Simulation summary

| formula | space group | case | theory | calculated band gap [eV] | expt. |
|---|---|---|---|---|---|
| Al2CuRh | Fm-3m | +3.38% shear strain between [001] and [110] | AM05 | 0.0 | - |
| stishovite (O2Si) | - | - | HSEsol | 7.4 | optical gap = 8.75 eV (single crystal, 290 K, optical absorption threshold) |
| berthierite (FeSb2S4) | Pnma | - | GLLB-SC | 0.9 | - |
| antifluorite Li2S | Fm-3m | +3.6% biaxial strain in the (110) plane, other dimensions held | PBE | 3.3 | - |
| MgGeN2 | R-3m | on the lattice of MgSnN2 | PBE0@PBE | 2.6 | MgGeN2 (Pna21): band gap = 4.28 eV (film, optical transmittance) |
| CuF2 | Pbca | +0.5% uniaxial strain along [100] | rVV10 | 0.8 | - |
| Cd2SSe | P3m1 | - | HSE06@PBE | 1.6 | - |
| α-ClCs | Pm-3m | +1.5% biaxial strain in the (001) plane, other dimensions held | GW (G₀W₀@LDA) | 7.7 | unstrained ClCs (Pm-3m): band gap = 8.2 eV |
| ordered LiCl0.5Br0.5 | R-3m | +0.75% shear strain between [1-100] and [0001] | HSE06@PBE | 6.1 | - |
| HfSnO4 | Cmmm | -1% biaxial strain in the (001) plane | HSE06 | 4.2 | - |
| PbSb2O6-type SrSb2O6 | P-31m | +1.5% biaxial strain in the (0001) plane | PBE+D3(BJ) | 2.5 | unstrained SrSb2O6 (P-31m): band gap = 5.0 eV (powder, optical) |
| As2Bi3GaIn4 | I-4m2 | on the lattice of In4GaAs2Sb3 | PBE | 0.0 | - |